First-principles data

crystal, symmetry, system, theory, remark, result, experiment
Al5InSb6, P31m, -1% biaxial strain in the (0001) plane, PET-OMat-S (machine-learned potential), -, volume 30.7 Å³/atom, -
ordered Ga0.25Al0.75N, P-43m, -, PET-OMat-S (machine-learned potential), without LO-TO splitting, highest-frequency Γ mode without LO–TO splitting 690 cm⁻¹, -
FeAlNAs, P3m1, -, DFT (PBE), not the ground state, electronic density of states near the Fermi level (within about 0.2 eV) 0.819 states/eV per atom; Fermi velocity averaged over the Fermi surface 2.947 10⁵ m/s; near-EF spin polarization -47.43 %; largest atomic spin magnetic moment 3.207 Bohr magnetons, -
GaSbSeTe2, -, sheet, DFT (PBE), -, CBM depth below vacuum 4.34 eV, -
ordered W0.75Mo0.25O3, Pmm2, -, PET-MAD-S 1.6 (machine-learned potential), -, volume 14.0 Å³/atom, -
MoHf2C3, P63mc, +3% uniaxial strain along [11-20], PET-OMat-S (machine-learned potential), -, volume 14.7 Å³/atom, -
CsCl-type ScCd, -, -, r²SCAN+rVV10, -, electronic density of states near the Fermi level (within about 0.2 eV) 0.845 states/eV per atom; Fermi velocity averaged over the Fermi surface 4.022 10⁵ m/s, -
Bi2Sb2SeS2Te3, -, two-dimensional crystal, HSEsol, -, ionization energy 5.76 eV, -
alpha-BeBr2, -, -3.6% uniaxial strain along [001], GW (G0W0@PBE), -, calculated bandgap energy 7.69 eV, -
CoPt2NiSi4, Pm, -, MACE-MPA-0 (machine-learned potential), without LO-TO splitting, highest-frequency Γ mode without LO–TO splitting 391 cm⁻¹, -
Ga2NP, R3m, -, CHGNet 0.3.0 (machine-learned potential), -, volume 16.2 Å³/atom, -
KAgO, I4/mmm, +3% shear strain between [110] and [001], DFT (PBEsol), -, strain-induced change in total energy 0.537 meV per atom; shear stress 0.263 GPa, -
K2SnTe3, Cmce, -2.25% biaxial strain in the (010) plane, DFT (PBEsol), -, calculated bandgap energy 0.91 eV, -
GaB2N2P, P3m1, -, PET-OMAD-S (machine-learned potential), -, min. optical phonon freq. at Γ (imag. as negative) 164.7 cm⁻¹, -
rhombohedral perovskite KNbO3, -, -, DFT (PBE), -, volume 13.4 Å³/atom, KNbO3 (P4mm): volume = 12.98 Å³/atom (diffraction)
MoNi2Sn, Fm-3m, +1% biaxial strain in the (001) plane, LDA (VWN), -, magnetic moment 0.15 Bohr magnetons per atom, -
cubic perovskite BaMoO3, -, -, RPBE, -, volume 13.7 Å³/atom, -
BiTaP2Cl2, P-6m2, -, r²SCAN+D3(BJ), -, electronic density of states near the Fermi level (within about 0.2 eV) 0.533 states/eV per atom, -
Li5NCl2, R-3m, -0.75% uniaxial strain along [1-100], DFT (r2SCAN), -, volume 13.5 Å³/atom, -
CoNiSi4, R-3m, -2.4% uniaxial strain along [0001], DFT (PBE), -, unit cell dimension a 3.826 Å; unit-cell edge length c 36.51 Å; crystal density 4.951 g/cm^3; average nearest-neighbor distance ⟨dNN⟩ 2.282 Å; shortest center-to-vertex distance in the Co coordination polyhedron 2.236 Å; maximum first-shell bond length around cobalt 2.338 Å, -
Co2SiO4, Fd-3m, +1% biaxial strain in the (001) plane, rigid-ion Morse (force field), -, strain-induced change in total energy 1.684 meV per atom; average in-plane stress (tensile positive) 2.724 GPa, -
Sn2S2SeTe, P3m1, -, PBE+D3(BJ), -, formation energy from the elements -0.35 eV atom⁻¹, -
Ga4PAs3, Amm2, -, B3PW91, -, calculated min. direct gap 1.913 eV, "Ga4PAs3 (alloy, F-43m): band gap = 1.72 eV (film, photoluminescence)"
MnRh2Lu, Fm-3m, on the lattice of MnRh2Ti, r²SCAN+rVV10, -, electronic density of states near the Fermi level (within about 0.2 eV) 0.414 states/eV per atom; Fermi velocity averaged over the Fermi surface 3.473 10⁵ m/s; near-EF spin polarization 50.99 %; largest atomic spin magnetic moment 3.821 Bohr magnetons, -
Pb2ZrHfO6, P4/mmm, -, DFT (PBE), doubtful, conduction-band effective mass 0.26 m0, -
wurtzite MnTe, -, at 3 GPa, DFT (PBE), doubtful, electronic density of states near the Fermi level (within about 0.2 eV) 0.386 states/eV per atom; near-EF spin polarization -46.31 %, -
bcc Fe, -, "+3% biaxial strain in the (001) plane, other dimensions held", PET-OMat-S (machine-learned potential), -, strain-induced change in total energy 18.34 meV per atom; average in-plane stress (tensile positive) 8.476 GPa, -
Co4B3, C2/c, "+1% uniaxial strain along [100], other dimensions held", DFT (PBEsol), -, magnetic moment 0.14 Bohr magnetons per atom, -
GaSe, -, "sheet, -0.8% biaxial strain in its plane", DFT (PBEsol), -, ionization energy 5.92 eV, -
ordered MnS0.5Se0.5, R-3m, no spin, DFT (r2SCAN), doubtful: it includes the strain energy of another functional's geometry, ΔE vs. FM start 2003 meV per Mn atom, -
Pb4C3Ge, P3m1, -, SevenNet-l3i5 (machine-learned potential), doubtful: it includes the strain energy of another functional's geometry, formation energy from the elements 1.24 eV atom⁻¹, -
ordered Sn0.25Ge0.5625Si0.1875, Cm, -, MACE-MPA-0 (machine-learned potential), -, volume 25.5 Å³/atom, -